Calculated properties

1. trigonal CaTlO6I in P312, in the unit cell of BaTlO6I: CAM-B3LYP computed band-gap energy 5.74 eV
2. trigonal ZnHg5S2Te4 in P3m1: DFT (r2SCAN) crystal density 7.327 g/cm^3, average nearest-neighbour interatomic distance 2.674 angstrom, lattice parameter along the a axis 4.441 angstrom, c-axis lattice parameter 21.80 angstrom, mean distance d_avg of the 4 nearest atoms from the Zn site 2.677 angstrom
3. orthorhombic Sn in Fmmm: DFT-PBEsol electronic density of states near the Fermi level (within about 0.4 eV) 0.548 states/eV per atom, highest Γ-point phonon frequency of the simulation cell 98.15 cm-1, directionally averaged bare plasma frequency 11.41 eV, product of resistivity and electron mean free path, averaged over directions 5.943 10⁻¹⁶ Ω m²
4. tetragonal Zr4GaSi in I422: DFT-PBEsol product of resistivity and electron mean free path in the ab plane 14.60 10⁻¹⁶ Ω m², out-of-plane (c-axis) ρλ product 10.24 10⁻¹⁶ Ω m², ν_VRH 0.249, speed of sound (longitudinal, polycrystalline) 5.809 km/s, v_t (polycrystal) 3.360 km/s, Debye temperature Θ_D from the average sound velocity 414.1 K
5. α-BiFeO3: SCAN+rVV10 volume 12.2 Å³/atom [measured: volume = 12.48 Å³/atom (diffraction)]
6. Ba4SbTe2Br in I4/mmm: MS1 volume 43.8 Å³/atom
7. LiNbO3-type ZnSnO3 in R3c, uniaxial strain ∥ [0001]: +2.25%: DFT (r2SCAN) (remark: without LO-TO splitting) top zone-centre optical mode 691 cm-1
8. cubic CoPSe in P213: HLE16 n_e − n_o 0.000
9. trigonal Rb2AgRhH6 in P-3m1: DFT (LDA) m_e* 0.73 m_e
10. cubic BaSr3Pd in Pm-3m: DFT (LDA) (remark: doubtful: the cell isn't fully relaxed) electronic density of states near the Fermi level (within about 0.2 eV) 0.795 states/eV per atom
11. tetragonal Ba2ScAgO4 in P4/mmm: DFT-PBEsol m_e* 1.63 m_e
12. tetragonal LaYV2O8 in I-4m2: hybrid DFT (HSE06) (remark: doubtful: it includes the strain energy of another functional's geometry) mixing enthalpy with respect to I41/amd LaVO4 and I41/amd YVO4 17.79 meV per atom
13. KAlSiO4 in I-4, +3.6% biaxial strain in the (110) plane, other dimensions held: HLE17 computed minimum direct energy gap 5.811 eV
14. rhombohedral AuB4 in R-3m: TM volume 8.6 Å³/atom
15. hexagonal BaCaBiH in P-6m2: DFT (LDA) ΔE_f -0.85 eV atom⁻¹
16. trigonal V3PtS3Se5 in P3m1, in the unit cell of Sn3PtS3Se5: rev-vdW-DF2 electronic density of states near the Fermi level (within about 0.4 eV) 0.768 states/eV per atom, spin polarization P close to the Fermi level 79.08 %, max. atomic spin moment m_s 1.473 μB